- In8Te2Se3S3 (P3m1, No. 156): PET-OMat-S+D3(BJ) (machine-learned potential) ΔH_f -0.45 eV atom⁻¹
- InAgHf4 (C2/m, No. 12): PET-OMAD-S (machine-learned potential) ΔH_f -0.15 eV atom⁻¹
- ZnCdO2 (P3m1, No. 156): DFT-r2SCAN ΔH_f -1.35 eV atom⁻¹
- GeBiSbTe4 (C2/m, No. 12): DFT-r2SCAN ΔH_f 0.04 eV atom⁻¹
- LaYNb2O8 (C2): DFT (LDA) ΔH_f -3.56 eV atom⁻¹
- Hg7S2Te5 (Cm, No. 8): WC (remark: doubtful: it includes the strain energy of another functional's geometry) ΔH_f -0.11 eV atom⁻¹
- Ga2AlInSc4N8 (P2/m, No. 10): PET-OMAD-S (machine-learned potential) ΔH_f -1.14 eV atom⁻¹
- NbSe2 (P63/mmc): PBE+D3(BJ) ΔH_f -0.87 eV atom⁻¹
- TaSnS2Se2 (Pm), sheet, 1 layer: DFT (LDA) (remark: doubtful: it includes the strain energy of another functional's geometry) ΔH_f -0.62 eV atom⁻¹
- germanium diselenide (I-42d, No. 122): DFT-PBEsol (remark: doubtful: it includes the strain energy of another functional's geometry) ΔH_f -0.21 eV atom⁻¹; vs lab value: GeSe2 (phase not stated): formation enthalpy -93.2 kJ/mol (298.15 K)
- Sr3ZrHf2O9 (Cmmm): DFT-PBEsol ΔH_f -3.44 eV atom⁻¹
- NbTaN (P1, No. 1): RPBE (remark: doubtful: it includes the strain energy of another functional's geometry) ΔH_f -0.81 eV atom⁻¹
- In8Al4P10SbAs (Cm): PBE+D3 ΔH_f -0.34 eV atom⁻¹
- ZnBi2Se4 (R-3m): PET-MAD-S 1.6+D3(BJ) (machine-learned potential) ΔH_f -0.48 eV atom⁻¹
- NiPtGe2 (Pmc2_1, No. 26): DFT-PBE ΔH_f -0.38 eV atom⁻¹
- ScAlO3 (R32, No. 155): SevenNet-l3i5 (machine-learned potential) ΔH_f -3.19 eV atom⁻¹
- PdSn4 (Ccce): DFT-r2SCAN (remark: doubtful: it includes the strain energy of another functional's geometry) ΔH_f -0.15 eV atom⁻¹; vs lab value: formation enthalpy -135 kJ/mol
- ZrHfS3Te (Cm, No. 8): rVV10 ΔH_f -1.46 eV atom⁻¹
- SbNbS4 (P2/m, No. 10), atomically thin sheet, layer count 1: PBE+D3(BJ) ΔH_f -0.61 eV atom⁻¹
- GaAl2 (I4/mmm): DFT (LDA) (remark: doubtful: it includes the strain energy of another functional's geometry) ΔH_f 0.03 eV atom⁻¹
- PtSnS (P213): DFT-PBEsol ΔH_f -0.64 eV atom⁻¹
- InScGa2O6 (R3, No. 146): DFT-r2SCAN ΔH_f -2.42 eV atom⁻¹
- VGe2Sb (R3m, No. 160): PET-OMat-S (machine-learned potential) ΔH_f 0.19 eV atom⁻¹
- KCsBr2 (R-3m, No. 166): DFT-PBE ΔH_f -1.86 eV atom⁻¹